DFT results

* Na₆SbBi (#187), ε_[11̄00] = -0.5%, uniaxial: HSE calculated bandgap 0.5 eV
* In2GaSb3 (Imm2): GGA-PBEsol elastic Debye temperature θD 211.5 K
* antiperovskite Sc₃BPb: r2SCAN+rVV10 shear modulus (VRH average) 72.98 GPa, VRH Young's modulus 170.3 GPa, c11 200.5 GPa, c12 27.49 GPa, c44 65.14 GPa, νH 0.167
* BaCu2As2 (I4/mmm): GGA-PBE N(E) within ~0.2 eV of EF 0.470 states/eV per atom
* α-arsenic: GGA-PBEsol cell volume per atom 21 Å^3/atom; vs expt.: volume 21.33 Å³/atom (78 K, diffraction)
* Ni₄CoSi₁₀ (#166), ε_[0001] = -1.5%, uniaxial: r²SCAN average transverse strain 0.326 %
* ZrSi₂O₆ (#5), uniaxially strained by +3.6% along [010], zero transverse strain: GGA-PBEsol energy difference ΔE with respect to the unstrained lattice 2.511 meV/atom, uniaxial stress σ (positive in tension) 1.645 GPa
* MgZnSn2Sb4 (I-4): MACE-MPA-0 (machine-learned potential) E_form -0.1 eV atom⁻¹
* Al₃RhIr₂ (#123): GGA-PBE ρλ along the c-axis 24.53 10⁻¹⁶ Ω m², νH 0.289, polycrystalline longitudinal elastic wave velocity vl 5.606 km s⁻¹, speed of sound (shear waves, polycrystal) 3.056 km s⁻¹, elastic Debye temperature θD 424.7 K
* Ag4PdNiSn2 (P-4m2): GGA-PBE cell volume per atom 18 Å^3/atom
* ordered Ge₁.₅Si₁.₅N₄ (#5), ε_biax = +2.4% in the (010) plane: GGA-PBE calculated Eg (direct) 2.543 eV
* AlLuSc₂O₆ (#187), ε_[0001] = +3%, uniaxial: HSE calculated bandgap 5.2 eV